Simulation summary

ordered Ba0.1Ca0.9Ir2 (P-3m1, No. 164)
functional: r2SCAN
surface energy of the most stable facet and termination: 0.30 J m⁻²
work function of the most stable termination of the lowest-energy surface: 1.50 eV

HfMo (Fd-3m, No. 227)
functional: r2SCAN
atomic volume: 18 Å3/atom

PdSbSe(100) surface (P213, No. 198)
functional: RPBE
ΔE_OH* (RPBE): 0.36 eV

NbNF (Imma)
functional: r2SCAN
elastic shear modulus: 57 GPa
E-modulus: 146 GPa

Ni3Ir13 (Amm2)
functional: r2SCAN
magnetization M: 0.0 μB/atom

Br6Ca3O (P-3, No. 147)
functional: HSE06
calculated energy band gap: 4.5 eV

AlGaO3 (Pna21, No. 33)
functional: r2SCAN
magnetization M: 0.0 μB/atom

B2LaLuO6 (P21/c, No. 14)
functional: an estimate of Ce³⁺'s light (r²SCAN+U ΔSCF and a learned potential's force constants, scaled to measurement)
estimated Ce³⁺ 5d→4f emission energy: 3.13 eV

C2NSc2Ta (P-3m1, No. 164)
functional: r2SCAN
E_f: -1.3 eV per atom

Mg5NiO6 (Amm2, No. 38)
functional: r²SCAN+U
elastic shear modulus: 50 GPa
E-modulus: 133 GPa

Cr3O5(100) surface (Cmcm, No. 63)
functional: r²SCAN+rVV10
electron work function: 4.7 eV

CCd2V2 (P-3m1, No. 164)
functional: r2SCAN
E_f: -0.3 eV per atom

AgAl6B60La11 (Pmm2, No. 25)
functional: r2SCAN
magnetization M: 0.0 μB/atom

Be6MgN4 (P-3m1, No. 164)
functional: HSE06
calculated energy band gap: 0.2 eV

Hf6N12ScZr3(001) surface (P2/m, No. 10)
functional: LDA
electron work function: 4.2 eV

Mo2IrPt (Pmma)
functional: r2SCAN
E_f: -0.4 eV per atom